First-principles data

PBE gives the cadmium mercury sulfide CdHg$_{4}$S$_{5}$ (I-4m2) (ε = +4.5% along [110], all other strain components zero) a mean nearest-neighbor separation of 2.630 Å, a shortest center-to-vertex distance in the S coordination polyhedron of 2.613 Å and a longest S–X distance (X = first-shell neighbor) of 2.638 Å.
PBE predicts that intermetallic TiLi$_{2}$Al (Fm-3m) has a V/N of 14.9 Å^3/atom.
r2SCAN gives PbMg$_{2}$SeTe$_{2}$ (Imm2) (ε_[010] = +2%, uniaxial) a longest Te–X distance (X = first-shell neighbor) of 3.120 Å and an average strain perpendicular to the loading direction of -0.845 %.
PBE gives β-Ge3N4 (P63/m) (+2% uniaxial strain along [0001]) a lattice constant a of 8.090 Å, a unit-cell parameter c of 3.173 Å, a density of 5.057 g/cm^3, a mean nearest-neighbor separation of 1.855 Å, a shortest center-to-vertex distance in the N coordination polyhedron of 1.850 Å and a longest N–X distance (X = first-shell neighbor) of 1.870 Å. Experiment gives unstrained Ge3N4 (P63/m) a = 8.038, c = 3.074 Å (powder). Experiment gives unstrained Ge3N4 (hexagonal) a density of 5.25 g/cm³ (powder, 298 K).
r2SCAN gives Mg4SnSiO8 (F-43m) a V/N of 10.4 Å^3/atom.
CHGNet 0.3.0 (machine-learned potential) predicts that FeZn13 (C2/m) (+1.5% biaxial strain in the (001) plane) has a V/N of 14.8 Å^3/atom. Experiment gives unstrained FeZn13 (C2/m) a volume of 14.66 Å³/atom (293 K, diffraction).
PBEsol gives the molybdenum niobium nitride MoNbN$_{2}$ (P4/mmm) a DOS within ~0.2 eV of E$_{F}$ of 0.587 states/eV per atom.
LDA gives ZnMgBr$_{2}$I$_{2}$ (Pmm2) a theoretical E$_{g}$ of 2.08 eV.
PBEsol gives the hafnium titanium nickel silicide HfTi$_{2}$NiSi$_{4}$ (Pm) (ε = -1.5% along [001], all other strain components zero) a mean nearest-neighbor separation of 2.447 Å, a shortest center-to-vertex distance in the Si coordination polyhedron of 2.270 Å and a longest Si–X distance (X = first-shell neighbor) of 2.773 Å.
GFN1-xTB (tight binding) predicts that W3MoS8 (Imm2) (+1.6% biaxial strain in the (010) plane, other dimensions held) has an electron effective mass m* of 0.73 m_0.
PBE gives a freestanding sheet of tungsten molybdenum oxide WMoO$_{6}$ (in-plane strain: -1.5%, biaxial) a theoretical E$_{g}$ of 0.00 eV.
r2SCAN predicts that layered perovskite strontium pyroniobate (Cmc2$_{1}$) has a lattice constant a of 3.965 Å, a b lattice parameter of 26.90 Å, a unit-cell parameter c of 5.736 Å, a density of 5.136 g/cm^3, a mean nearest-neighbor separation of 2.013 Å and a shortest center-to-vertex distance in the Nb coordination polyhedron of 1.821 Å. Experiment gives it a = 3.933, b = 26.726, c = 5.683 Å (diffraction, on the paper's own axes) and a density of 5.206 g/cm³ (from XRD lattice parameters).
PBEsol predicts that Ni$_{4}$SiGe$_{3}$ (Pm) (-2.4% (100) biaxial strain, out-of-plane dimension fixed) has a mean nearest-neighbor separation of 2.285 Å, a shortest center-to-vertex distance in the Si coordination polyhedron of 2.239 Å and a longest Si–X distance (X = first-shell neighbor) of 2.384 Å.
PET-MAD-S 1.6 (machine-learned potential) gives AgLiO (Pmmm) (at 2.5 GPa) a V/N of 11.6 Å^3/atom.
LDA gives a freestanding sheet of copper(II) selenide (using the FeSe cell parameters) a lowest optical phonon frequency at Γ (imaginary shown as negative) of 116.3 cm-1.
r2SCAN predicts that CoPdSbAs (Pmm2) (+2.4% (001) biaxial strain, out-of-plane dimension fixed) has a mean nearest-neighbor separation of 2.530 Å, a shortest center-to-vertex distance in the Pd coordination polyhedron of 2.673 Å and a longest Pd–X distance (X = first-shell neighbor) of 2.806 Å.
HSEsol gives NaInBr4 (P3m1) a theoretical direct band gap of 0.422 eV.
PBEsol predicts that L10 PdFe (magnetic moments reversed on every other (110) plane) has a net spin moment of 0.00 Bohr magnetons per atom. Measurements on PdFe (disordered fcc, Fm-3m) find a saturation moment per atom of 1.5 μB (298 K, atomically disordered).
LDA gives intermetallic Be$_{3}$Cu (C2/m) (under biaxial strain of -2% in the (010) plane) a DOS within ~0.2 eV of E$_{F}$ of 0.148 states/eV per atom, a strain energy of 3.651 meV atom⁻¹ and a mean in-plane normal stress in the tension-positive convention of -3.492 GPa.
PBE+D3(BJ) gives Cu$_{2}$AsCl (P-6m2) (at a pressure of 2 GPa) a DOS within ~0.4 eV of E$_{F}$ of 0.274 states/eV per atom.
SevenNet-l3i5+D3(BJ) (machine-learned potential) predicts that the sodium lithium oxide NaLi$_{7}$O$_{4}$ (Cm) (remark: without LO-TO splitting) has a maximum zone-center phonon frequency (no LO-TO splitting) of 646 cm-1.
PBE gives the indium aluminum sulfide InAlS$_{3}$ (P6$_{3}$/mmc) (at a pressure of 6 GPa) a theoretical E$_{g}$ of 1.44 eV.
LDA gives the yttrium cadmium selenide Y$_{2}$CdSe$_{4}$ (P3m1) a V/N of 31.6 Å^3/atom.
AM05 gives the strontium manganese zirconium oxide SrMn$_{2}$ZrO$_{6}$ (P4/mmm) (at a pressure of 12 GPa) a DOS within ~0.2 eV of E$_{F}$ of 0.391 states/eV per atom, a spin polarization near E$_{F}$ of -45.36 % and a highest spin moment of any atom of 2.206 μ_B.